DFT results

When NiAs-type BaO (space group P63/mmc) (-0.8% biaxial strain in the (11-20) plane) is calculated with GW (G0W0@PBEsol), the calculated electronic band gap is 3.71 eV. Experimentally, unstrained BaO (cubic, Fm-3m) has a band gap of 3.8 eV (300 K).

When Co5Ni3Fe2 (space group Amm2) is calculated with r2SCAN, the net magnetization is 1.61 μB per atom.

We ran SevenNet-0 (machine-learned potential) on La2Co4GeSb3 (space group P-4m2) and found that its bulk elastic modulus is 112 GPa.

We ran PBEsol+DMFT on LaRuN2 (space group P3121) and found that its largest paramagnetic-state d-shell local moment at long times is 0.222 μ_B, its largest instantaneous d-electron local moment is 1.607 μ_B and its mass enhancement m*/m is 1.172.

When HfN (space group P63/mmc) is calculated with LAK (remark: doubtful: the k-mesh, or the interpolation on it, may be too coarse), the electronic density of states near the Fermi level (within about 0.2 eV) is 0.244 states/eV per atom and the Fermi-surface average of vF is 5.462 10⁵ m/s.

When La2Zn17 (space group R-3m) is calculated with r2SCAN (remark: doubtful: it includes the strain energy of another functional's geometry), the ΔHf is -0.29 eV/atom. When La2Zn17 (R-3m) is measured, the formation enthalpy is -473.2 kJ/mol (powder, 298 K, solution calorimetry in liquid tin).

We ran PBEsol on Zr4Ni5Ag3Sn4 (space group P-43m) and found that its electronic density of states near the Fermi level (within about 0.4 eV) is 0.379 states/eV per atom.

We ran PBEsol on TlSe-type InGaTe2 (space group I4/mcm) and found that its calculated electronic band gap is 0.00 eV.

We ran PBEsol+U on ScNaS2O8 (space group C2/m) (remark: doubtful) and found that its conduction-band effective mass is 2.44 m_0.

We ran PBEsol on ScCrO4 (space group Cmcm) (remark: doubtful: differences from other cells or methods may come from unequal k-meshes, smearings or other settings) and found that its maximum site-projected spin moment is 0.704 μ_B.

We ran LDA on In3Ag2Co2Sb3 (space group P3m1) (keeping the In3Cu2Co2Sb3 lattice) and found that its calculated electronic band gap is 0.00 eV.

When Mn5Fe3 (space group Cmmm) is calculated with r2SCAN (remark: doubtful), the ΔHf is 0.18 eV/atom.

We ran MACE-MPA-0 (machine-learned potential) on Fe3Co2Al3 (space group R3m) and found that its C44 is 91.09 GPa, its polycrystalline Poisson's ratio ν (Hill average) is 0.260, its vL (polycrystal) is 6.990 km/s, its vt (polycrystal) is 3.980 km/s and its θD from the mean sound velocity is 579.1 K.

When Mg2AgGaSeO3 (space group Cm) is calculated with PBEsol, the calculated min. direct gap is 1.067 eV.

When TaWV2S8 (space group P3m1) is calculated with r2SCAN+D3(BJ), the a-axis lattice constant is 3.212 Å, the c-axis lattice parameter is 24.33 Å, the crystallographic density Dx is 5.525 g/cm³ and the mean nearest-neighbour (NN) spacing is 2.396 Å.

When Cu2CaGeS2Se2 (space group C2) is calculated with HSE06, the calculated min. direct gap is 2.260 eV.